VO in P6_3/mmc, #194 | r2SCANh | energy of formation: -2.5 eV per atom [observed: VO (Fm-3m): formation enthalpy -431 kJ/mol (298 K)]
KNp2O6 in P4/mmm, #123 | DFT-r2SCAN | net moment: 0.3 μB per atom
CuCr4VS8 in Cm | DFT-r2SCAN | volume: 17 Å³ per atom
YMnI in P-3m1, #164 | r2SCAN+rVV10 | net moment: 0.0 μB per atom
Nb2Co3Ni in P6_3/mmc, #194 | DFT-r2SCAN | density: 8.95 g/cm³ | energy above competing phases: 21 meV/atom | cohesive energy: 5.40 eV/atom | states at Fermi level: 0.76 per eV per atom
AgBiOS in P4/nmm, #129 | DD-r2SCANH with spin-orbit coupling | calculated band gap: 1.2 eV [observed: band gap 1.5 eV (tetragonal ZrSiCuAs type, powder, diffuse reflectance UV-Vis)]
Ba3Ir2O9 in R-3m, #166 | r2SCAN+rVV10 | net moment: 0.0 μB per atom
KCuSc2Se4 in R3m | DFT-r2SCAN | energy of formation: -1.6 eV per atom
CdAs in P2_1/c, #14 | r2SCAN+rVV10 | bulk modulus: 59 GPa
NaMnS2 in I-42d | DFT-r2SCAN | calculated band gap: 0.3 eV
Na2Mn(SO4)F2 in C2/m, #12 | DFT-r2SCAN | largest atomic moment: 4.11 μB | magnetisation: 0.00 T | lead of parallel spins over the best other order: -5 meV per magnetic atom
Na4AgBr5 in I4/mmm, #139 | r2SCAN+rVV10 | net moment: 0.0 μB per atom